{"formula": "BiSb3S4Se2", "sg": "Cm", "xc": "r2SCAN+D3(BJ)", "volume [Å³ per atom]": 26.1}
{"formula": "orthorhombic distrontium copper trioxide", "sg": "Immm", "xc": "optPBE-vdW", "volume [Å³ per atom]": 15.0, "experiment": "volume 14.54 Å³/atom (diffraction)"}
{"formula": "monoclinic MgAs2P2", "sg": "P2_1/c", "xc": "PBEsol+D3", "volume [Å³ per atom]": 20.9}
{"formula": "rhombohedral GaAlB3N5", "sg": "R3m", "xc": "HSE06 hybrid DFT", "volume [Å³ per atom]": 7.8}
{"formula": "CuAgSe4O10", "sg": "P-1", "xc": "HSE06+D3(BJ)", "volume [Å³ per atom]": 14.4}
{"formula": "Zn7S5Te2", "sg": "R3m", "xc": "Stillinger-Weber (force field)", "volume [Å³ per atom]": 22.5}
{"formula": "tetragonal RbNaCd2P2", "sg": "P4mm", "xc": "r2SCAN meta-GGA", "volume [Å³ per atom]": 26.2}
{"formula": "tetragonal AgHfSb", "sg": "P4/nmm", "xc": "DFT (PBEsol)", "volume [Å³ per atom]": 21.7}
{"formula": "Mg3Pt6CoNi2", "sg": "C2/m", "xc": "DFT (PBEsol)", "volume [Å³ per atom]": 13.9}
{"formula": "tetragonal CuZn3", "sg": "I4/mmm", "xc": "HSE06 hybrid DFT", "volume [Å³ per atom]": 13.8}
{"formula": "tetragonal CaZn2Al2", "sg": "P4/nmm", "xc": "r2SCAN meta-GGA", "volume [Å³ per atom]": 19.2}
{"formula": "Zn2VO4", "sg": "Fd-3m", "xc": "PET-OMat-S (machine-learned potential)", "volume [Å³ per atom]": 11.1}
{"formula": "rhombohedral Al5N2P3", "sg": "R3m", "xc": "HSEsol", "volume [Å³ per atom]": 15.9}
{"formula": "beta-gallium monosulfide", "sg": "P6_3/mmc", "case": "under uniaxial strain of -1.5% in the [0001] direction", "xc": "MACE-MPA-0+D3(BJ) (machine-learned potential)", "volume [Å³ per atom]": 21.1, "experiment": "unstrained GaS (P63/mmc): volume 21.57 Å³/atom (diffraction)"}
{"formula": "hexagonal HfZrNi4Al2", "sg": "P-6m2", "xc": "SG4", "volume [Å³ per atom]": 14.2}
{"formula": "B3Al2N3P2", "sg": "R3m", "xc": "DFT (PBEsol)", "volume [Å³ per atom]": 10.1}